Computed values

[hybrid DFT (HSE06)] monoclinic Sb2AsSe2 (space group C2/m, no. 12): calculated bandgap energy = 0.36 eV
[r2SCAN+rVV10] La6N5 (space group C2/m): calculated bandgap energy = 0.00 eV
[G0W0 with spin-orbit coupling] tetragonal SnIn2ZnP4 (space group I-4, no. 82): calculated bandgap energy = 1.50 eV
[hybrid DFT (HSE06)] rhombohedral Al2MgSe4 (space group R-3m, no. 166): calculated bandgap energy = 2.09 eV
[DD-RSH-CAM with spin-orbit coupling] AgInGeSe4 (space group I-4): calculated bandgap energy = 2.11 eV [experimental value: AgInGeSe4 (tetragonal): band gap = 1.58 eV]
[B3LYP] tetragonal HfBa2O4 (space group I4/mmm, no. 139): calculated bandgap energy = 5.27 eV
[r2SCAN+U] monoclinic Cr2YSbO8 (space group P2_1, no. 4): calculated bandgap energy = 0.38 eV
[DFT (r2SCAN)] DyNiBi (space group F-43m) (remark: 4f levels left out): calculated bandgap energy = 0.32 eV
[DFT (r2SCAN)] Cu2ZnSiSeS3 (space group P1): calculated bandgap energy = 1.79 eV
[DFT (r2SCAN)] trigonal Zr2HfC3 (space group P-3m1, no. 164): calculated bandgap energy = 0.00 eV
[hybrid DFT (HSE06)] trigonal MgSb2O6 (space group P-31m, no. 162): calculated bandgap energy = 4.23 eV [experimental value: MgSb2O6 (P42/mnm): optical gap = 4.3 eV (powder, optical)]
[hybrid DFT (HSE06)] Zn3Al2Te6 (space group C2): calculated bandgap energy = 2.28 eV